{"formula": "Y3MnAl3Pb2", "sg": "P-62m", "xc": "PBEsol+DMFT", "maximum long-time d-shell magnetic moment in the paramagnetic phase [μ_B]": 2.452, "largest instantaneous d-shell moment m_inst [μ_B]": 2.904}
{"formula": "Mg₄Pt₂PdCu", "sg": "No. 166", "xc": "HSE06 hybrid DFT", "electronic DOS in a window of about ±0.2 eV centered on the Fermi energy [states/eV per atom]": 0.274}
{"formula": "diplatinum silicide", "sg": "No. 225", "xc": "PET-OMat-S (machine-learned potential)", "atomic volume [Å^3/atom]": 15.7, "experiment": "Pt2Si (I4/mmm): volume 15.49 Å³/atom (diffraction)"}
{"formula": "Co3Pt4Cu5", "sg": "P3m1", "case": "+1.5% uniaxial strain along [11-20]", "xc": "DFT (PBEsol)", "total magnetic moment per atom [Bohr magnetons per atom]": 0.47}
{"formula": "CaCdOS", "sg": "P63mc", "xc": "DD-RSH-CAM", "computed smallest valence-to-conduction band gap at the same k-point [eV]": 3.456}
{"formula": "FeMn", "sg": "No. 51", "xc": "DFT (PBEsol)", "remark": "doubtful", "E_form [eV/atom]": -0.07}
{"formula": "TaSi3C2Ge2", "sg": "P-4m2", "xc": "PET-MAD-S 1.6 (machine-learned potential)", "atomic volume [Å^3/atom]": 14.5}
{"formula": "monoclinic double perovskite Sr₂CrSbO₆", "sg": "No. 12", "case": "spins up-up-down", "xc": "r2SCAN meta-GGA", "maximum local spin moment [μ_B]": 2.802, "E − E(FM start) [meV per Cr atom]": 1.377, "experiment": "Sr2CrSbO6 (P-1): ordered moment 2.368 μB (for Cr, 2 K, neutron powder diffraction)"}
{"formula": "rock salt yttrium monosulphide", "xc": "vdW-DF3-opt1", "elastic constant C44 [GPa]": 22.98, "Poisson's ratio (Voigt–Reuss–Hill average)": 0.304, "polycrystalline longitudinal sound velocity [km/s]": 5.823, "transverse elastic wave velocity in the polycrystal [km/s]": 3.092, "elastic-constant Debye temperature TD [K]": 375.3, "experiment": "C44 30 GPa, Poisson's ratio 0.284 (NaCl type, polycrystal), longitudinal speed of sound 5.79 km/s (from the elastic constants, on a single crystal), transverse speed of sound 3.181 km/s (single crystal, isotropic average of ultrasonic single-crystal elastic constants), Debye temperature 358 K (single crystal, calorimetric, low-temperature specific heat)"}
{"formula": "CsBe₄As₃", "sg": "No. 123", "case": "+1.5% uniaxial strain along [001]", "xc": "r2SCAN meta-GGA", "electron effective mass [m_0]": 0.37}
{"formula": "HfZrSnS₃Se₃", "sg": "No. 8", "xc": "LDA (VWN)", "computed electronic band gap [eV]": 0.28}
{"formula": "Cd₄Mg₆TeS₃Se₆", "sg": "No. 6", "xc": "DFT (PBEsol)", "⟨d⟩ from the Mg site to its 4 NNs [Å]": 2.569}